DFT results

compound & symmetry & case & functional & remark & result & measured \\
\hline
Th$_{3}$Si$_{2}$ & P4/mbm & ε$_{biax}$ = +1% in the (100) plane & PBEsol & - & volume 25 Å³ per atom & unstrained Th3Si2 (P4/mbm): volume 25.50 Å³/atom (diffraction) \\
Co$_{2}$Ag$_{2}$AlAs & P3m1 & under uniaxial strain of +3% in the [0001] direction & PBE & - & density of states within about 0.2 eV of the Fermi level 0.703 states/eV per atom; energy relative to the unstrained cell 2.257 meV/atom; uniaxial stress, positive in tension 1.531 GPa & - \\
GaI3O9 & P63 & +3.6% biaxial strain in the (0001) plane & LDA & - & mean electron effective mass 0.93 electron masses & - \\
ZrVN2 & R-3m & at 2 GPa & PET-OMat-S (machine-learned potential) & - & volume 10 Å³ per atom & - \\
Fe$_{3}$NiO$_{4}$ & Pmmm & ε$_{biax}$ = +2% in the (001) plane & LDA & - & computed band gap 0.0 eV & - \\
MgH2 & Imma & started as Imma & PBE & - & volume 17 Å³ per atom & MgH2 (P42/mnm): volume 10.27 Å³/atom (diffraction) \\
Ti$_{3}$C$_{2}$Cr & P6$_{3}$/mmc & - & r2SCAN & - & density of states within about 0.4 eV of the Fermi level 0.425 states/eV per atom; spin polarisation near the Fermi level 15.56 %; largest spin moment on one atom 2.862 μB & - \\
Ba$_{2}$ZrOsO$_{6}$ & Fm-3m & under an applied pressure of 1.5 GPa & PBEsol & - & density of states within about 0.2 eV of the Fermi level 0.277 states/eV per atom; largest spin moment on one atom 1.380 μB & - \\
ordered In$_{0.5}$Ga$_{0.5}$S$_{0.125}$Se$_{0.875}$ & P3m1 & ε$_{biax}$ = +0.75% in the (0001) plane & HSE06@PBE & - & computed smallest direct gap 1.042 eV & - \\
Fe$_{3}$Co & Cmmm & [010] axis strained by +3%, remaining dimensions unchanged & PBE & doubtful & energy relative to the unstrained cell 8.523 meV/atom & - \\
YNbN$_{2}$S & P-6m2 & under uniaxial strain of +1% in the [0001] direction & LDA & doubtful: the gap is so narrow that the bands may be crossed or inverted & computed smallest direct gap 0.359 eV & - \\
TlSe & Pm-3m & - & PET-OMat-S (machine-learned potential) & - & volume 27 Å³ per atom & TlSe (I4/mcm): volume 28.02 Å³/atom (diffraction) \\
Al3PAsSb & P3m1 & -4.5% biaxial strain in the (0001) plane & LDA & - & energy relative to the unstrained cell 46.89 meV/atom; mean in-plane stress, positive in tension -7.398 GPa & - \\
Ge$_{2}$Si & I4/mmm & - & PW91 & - & density of states within about 0.2 eV of the Fermi level 0.446 states/eV per atom; mean Fermi velocity 10.94 10⁵ m/s; energy relative to the Pm structure 413.4 meV/atom & - \\
Mg2Cu3O5 & R3m & - & SevenNet-0 (machine-learned potential) & - & lowest optical phonon at the zone centre (negative if imaginary) 41.07 cm⁻¹ & - \\
ordered Sn$_{0.25}$Si$_{0.25}$Ge$_{0.5}$ & P31m & ε$_{biax}$ = -1.5% in the (0001) plane & PET-OMat-S (machine-learned potential) & - & volume 25 Å³ per atom & - \\